{"formula": "K6SbBi", "sg": "P-6m2", "xc": "DFT-r2SCAN", "conduction-band effective mass [m₀]": 0.13}
{"formula": "cubic Al1 Pd1 Sc1 Zn1", "sg": "F-43m", "xc": "DFT-PBE", "atomic volume [Å³ per atom]": 16.4}
{"formula": "tetragonal ordered In0.125Ga0.75Al0.125N", "sg": "P-42m", "xc": "HSE06@PBE", "theoretical bandgap energy [eV]": 2.54}
{"formula": "trigonal B1 N2 Sc1", "sg": "P3m1", "xc": "AM05", "E_form [eV/atom]": -0.97}
{"formula": "hcp Hf", "xc": "RPBE", "(ρλ)_c [10⁻¹⁶ Ω m²]": 12.23}
{"formula": "rhombohedral As1 S3 Tl3", "sg": "R3m", "case": "+6.75% [0001]/[11-20] shear strain", "xc": "DFT-PBEsol", "conduction-band effective mass [m₀]": 0.32}
{"formula": "tetragonal Mg3 S1 Te2", "sg": "I-4m2", "xc": "DFT-PBE", "shear modulus (VRH average) [GPa]": 14.03, "VRH Young's modulus [GPa]": 37.65, "elastic constant C11 [GPa]": 64.64, "elastic constant C12 [GPa]": 23.77, "elastic constant C13 [GPa]": 34.14}
{"formula": "InAl3As4", "sg": "Cm", "xc": "revTPSS", "theoretical bandgap energy [eV]": 1.34}
{"formula": "bcc Ta", "xc": "DFT (LDA)", "compression modulus [GPa]": 218, "experimental value": "bulk modulus = 200 GPa (bcc)"}
{"formula": "orthorhombic Hf1 Mo1 Si4 Ti2", "sg": "Pmm2", "xc": "DFT-PBE", "density of electronic states g(E) within roughly 0.2 eV on either side of the Fermi level [states/eV per atom]": 0.516}
{"formula": "rhombohedral Mg1 O2", "sg": "R-3m", "case": "+1.8% [1-100]/[0001] shear strain", "xc": "mBJ", "theoretical smallest direct gap [eV]": 4.793, "experimental value": "Mg1 O2 (Pa-3): optical gap = 4.41 eV (nanostructure, UV-Vis absorption)"}
{"formula": "tetragonal S2 W1", "sg": "P42/mnm", "xc": "DFT (LDA)", "atomic volume [Å³ per atom]": 17.7, "experimental value": "S2 W1 (R3m): volume = 17.74 Å³/atom (diffraction)"}
{"formula": "monoclinic H1 Na1 O4 Te1", "sg": "P21/c", "xc": "DFT-r2SCAN", "theoretical bandgap energy [eV]": 3.02}
{"formula": "CsRbO", "sg": "F-43m", "case": "-0.5% biaxial strain in the (001) plane", "xc": "SevenNet-l3i5 (machine-learned potential)", "atomic volume [Å³ per atom]": 29.2}
{"formula": "IrSb3", "sg": "Im-3", "xc": "DFT-r2SCAN", "atomic volume [Å³ per atom]": 25.4, "experimental value": "volume = 24.76 Å³/atom (diffraction)"}
{"formula": "hexagonal C1 Ge1 Nb2", "sg": "P63/mmc", "case": "at the lattice parameters of Nb2CIn", "xc": "r2SCAN+SOC", "density of electronic states g(E) within roughly 0.2 eV on either side of the Fermi level [states/eV per atom]": 0.508}